ScBaAs in P4/nmm, tetragonal by r2SCAN+SOC → mean atomic volume 34 Å³ per atom
TaGaO₄ in C2/m, monoclinic by r2SCAN+rVV10 → calculated band-gap energy 4.7 eV [experimental value: TaGaO4 (P2/c): band gap = 4.61 eV (powder, diffuse reflectance)]
GaAgSTe in Cc, monoclinic by DD-r2SCANH → calculated band-gap energy 1.7 eV
ilmenite-type MnNaCl₃, (11-20) in-plane biaxial strain of -1.5% by GGA-PBEsol → net magnetic moment μ 1.0 μB per atom
Ba2IrZnN in P4/mmm by SevenNet-l3i5 (machine-learned potential) → elastic tensor component C44 19.90 GPa, ν_VRH 0.290, aggregate compressional wave velocity VP 3.706 km/s, isotropic aggregate VS 2.014 km/s, elastic Debye temperature θD 227.9 K
TaNbN in P31m by MACE-MPA-0 (machine-learned potential) → elastic tensor component C44 96.47 GPa, ν_VRH 0.342, aggregate compressional wave velocity VP 5.937 km/s, isotropic aggregate VS 2.912 km/s, elastic Debye temperature θD 407.1 K
Zn₂SCl₂ in P-3m1, trigonal by PET-OMat-S+D3(BJ) (machine-learned potential) → compression modulus 39 GPa
Ag₂GeS₃ in Cc, monoclinic, +1% equibiaxial strain in (010), other strain components zero by HSE06 (remark: without LO-TO splitting) → ω_max(Γ) 418 1/cm